DFT results

| Formula | Space group | Case | Functional | Remark | Result | measured |
|---|---|---|---|---|---|---|
| hexagonal ZrTaGaC | P-6m2, No. 187 | - | PET-OMat-S (machine-learned potential) | - | formation energy per atom -0.65 eV per atom | - |
| orthorhombic CrCu3 | Pmmn, No. 59 | - | LDA | not the ground state | calculated energy band gap 0.00 eV | - |
| trigonal Co2ScO6 | P-31m, No. 162 | - | GGA-PBEsol | - | V/N 9.8 Å³ per atom | - |
| orthorhombic ordered In0.5Al3.5NAs3 | Pmm2, No. 25 | - | r²SCAN | - | V/N 19.7 Å³ per atom | - |
| Cu3Au-type TiPt3 | - | uniaxial strain ε = -2% along [110] | GGA-PBEsol | - | V/N 14.7 Å³ per atom | unstrained TiPt3 (Pm-3m): volume = 14.80 Å³/atom (diffraction) |
| rhombohedral Sc4CoCu2Ga | R-3m, No. 166 | - | HSE06 | - | V/N 17.1 Å³ per atom | - |
| rhombohedral Mo6Al7 | R-3m, No. 166 | uniaxial strain ε = -2% along [0001] | GGA-PBEsol | - | near-Fermi-level density of states (DOS, window half-width ≈ 0.4 eV) 0.551 states/eV per atom; strain energy per atom 6.180 meV atom⁻¹; tension-positive uniaxial stress -6.931 GPa | - |
| orthorhombic TaMoRuCo4Rh | Amm2, No. 38 | - | r²SCAN | - | maximum distance from Mo to its first-shell neighbors 2.694 angstrom | - |
| Sr2YInTe4 | P2/m | - | PET-OMat-S (machine-learned potential) | without LO-TO splitting | top zone-centre optical mode 155 cm⁻¹ | - |
| Ca2ZrPbO6 | P21/c | - | HSE06 | - | median ħω of optical transitions 9.078 eV | - |
| tetragonal Nb2MoIr | P4/mmm, No. 123 | - | OFR2 | - | V/N 16.2 Å³ per atom | - |
| monoclinic PdSnSe4 | C2/m, No. 12 | relaxed from C2/m | rev-vdW-DF2 | - | G_VRH 19.34 GPa; Hill Young's modulus EH 50.35 GPa; Poisson's ratio (Voigt–Reuss–Hill average) 0.302 | - |
| triclinic C11H12FIN4O3 | P1, No. 1 | pressurized to 1 GPa | vdW-DF3-opt1 | - | mh* (harmonic average over directions) 2.083 mₑ | - |
| monoclinic ordered GaSe0.75S0.25 | Cm, No. 8 | Cm ordering, 44% unlike pairs | r²SCAN+D3(BJ)-ATM | - | calculated energy band gap 1.59 eV | - |
| tetragonal Ga4BP5 | I-4m2, No. 119 | - | GFN1-xTB (tight binding) | - | C44 50.58 GPa; Poisson's ratio (Voigt–Reuss–Hill average) 0.275; calculated Vickers hardness (empirical relation) 6.456 GPa; longitudinal sound velocity vl (polycrystalline) 6.162 km/s; transverse sound velocity vt of the polycrystalline aggregate 3.430 km/s; Debye temperature derived from elastic moduli 416.8 K | - |
| cubic Na | Im-3m, No. 229 | - | r²SCAN | - | near-Fermi-level density of states (DOS, window half-width ≈ 0.2 eV) 0.438 states/eV per atom; average Fermi velocity 11.32 10⁵ m/s | - |
| orthorhombic TiNi3 | Pmmn, No. 59 | pressurized to 5 GPa | LDA | doubtful: the average over energy may be far from the value at the Fermi level itself, and can even change the other way | near-Fermi-level density of states (DOS, window half-width ≈ 0.2 eV) 0.477 states/eV per atom | - |
| cubic La3RuSn | Pm-3m, No. 221 | pressurized to 2 GPa | LDA (VWN) | - | near-Fermi-level density of states (DOS, window half-width ≈ 0.2 eV) 0.588 states/eV per atom | - |
| rhombohedral Sb2Se2Te | R-3m, No. 166 | pressurized to 1 GPa | TPSSh | - | calculated energy band gap 0.62 eV | - |
| Mg3RuPd2InGa2 | Amm2 | - | rev-vdW-DF2 | doubtful: it includes the strain energy of another functional's geometry | formation energy per atom -0.43 eV per atom | - |
| hexagonal InGaO3 | P61, No. 169 | - | HSEsol | - | calculated energy band gap 3.54 eV | InGaO3 (β-Ga2O3 type, C2/m): band gap = 3.3 eV (approximate) |
| C6H18BGaO | P21/c | at 1 GPa | TM | - | electron effective mass m* 0.94 mₑ | - |
| orthorhombic NiTiPt | Imma, No. 74 | pressurized to 4.5 GPa | MACE-MPA-0 (machine-learned potential) | - | V/N 14.0 Å³ per atom | - |
| PbCdSe2 | P3m1 | at 8 GPa | HSE06 | - | ΔV/V0 -14.95 % | - |